{"compound": "Cs3Ba2SbBr4", "space_group": "R-3m", "method": "r2SCAN+rVV10", "volume [Å³/atom]": 44.7}
{"compound": "CaFe2O4 (calcium iron oxide)", "space_group": "Pnma", "method": "r2SCAN+U", "net moment [μB/atom]": 0.00}
{"compound": "wolframite-type MnMoO4", "space_group": "P2/c", "measured": "MnMoO4 (C2/m): volume 14.23 Å³/atom (diffraction)", "method": "r2SCAN+U", "volume [Å³/atom]": 11.4}
{"compound": "quartz-type BPO4", "space_group": "P3121", "measured": "density 3.05 g/cm³ (high-pressure trigonal, quartz form, experimental density)", "method": "r²SCAN", "density [g/cm³]": 3.06, "energy above competing phases [meV/atom]": 27, "cohesive energy [eV/atom]": 5.94}
{"compound": "LiN (lithium nitride)", "space_group": "Pmmm", "method": "r²SCAN", "volume [Å³/atom]": 9.3}
{"compound": "Cs3TaS4 (cesium tantalum sulfide)", "space_group": "I-43m", "measured": "Cs3TaS4 (Pnma): volume 35.46 Å³/atom (153 K, diffraction)", "method": "PBE", "volume [Å³/atom]": 39.0}
{"compound": "KFeTe2 (potassium iron telluride)", "space_group": "C2/c", "method": "HSE06", "theoretical band gap [eV]": 1.35}
{"compound": "Na2CaSiO4", "space_group": "I-4", "method": "r²SCAN", "net moment [μB/atom]": 0.00}